Computed values

## LiH5TeO6 in P1, triclinic
r²SCAN+rVV10 results
calculated energy gap: 4.00 eV

## FeRu in Pm-3m, cubic
r²SCAN results
formation enthalpy: 0.06 eV/atom

## RbTl2VS4 in I-42m, tetragonal
GGA-PBE results
net magnetization: 0.00 μ_B/atom

## K4BeP2 in R-3m, rhombohedral
a fit to the RPA's screening (on r²SCAN's bands) results
screening parameter μ: 1.09 Å⁻¹

## Na4CuNi3O8 in C2/m, monoclinic
r²SCAN+U results
volume: 9.9 Å³ per atom

## LiBa2PtO6 in Fm-3m, cubic
r²SCAN results
formation enthalpy: -1.81 eV/atom

## Li7CuFe2O10 in C2
r²SCAN results
calculated energy gap: 1.01 eV

## Na6PdI8 in Fm-3m, cubic
r²SCAN+rVV10 results
FM stabilisation energy against the most favourable competing order: -19 meV per magnetic atom

## La3Ga in Pm-3m, cubic
r²SCAN results
net magnetization: 0.00 μ_B/atom

## CsGeBr3 (cesium germanium bromide) in P212121, orthorhombic
r²SCAN+rVV10 results
ρ_calc: 4.22 g cm⁻³
energy above the convex hull of competing phases: 21 meV per atom
cohesion energy: 3.08 eV/atom

## Ca2FeMoO6 in P21/c
r²SCAN results
volume: 11.4 Å³ per atom
observed: volume = 11.52 Å³/atom (diffraction)

## Fr2NaMnO4 in P21/m
r²SCAN+U results
remark: the magnetic order is undecided
net magnetization: 0.25 μ_B/atom

## TlBi2O4Br in P4/mmm
HSE results
calculated energy gap: 2.22 eV

## TlBiF6 in Fm-3m, cubic
G₀W₀@r²SCAN (with r²SCAN's spin-orbit coupling added) results
calculated minimum direct band gap (G0W0+SOC): 4.32 eV
calculated offset of the smallest direct gap above the band gap in G0W0 with SOC: 0.45 eV

## Li2SrBeF6 in F222
HSE results
volume: 12.6 Å³ per atom

## Ti3O in P6222, hexagonal
r²SCAN results
volume: 13.6 Å³ per atom
observed: Ti3O (P-31c): volume = 13.72 Å³/atom (diffraction)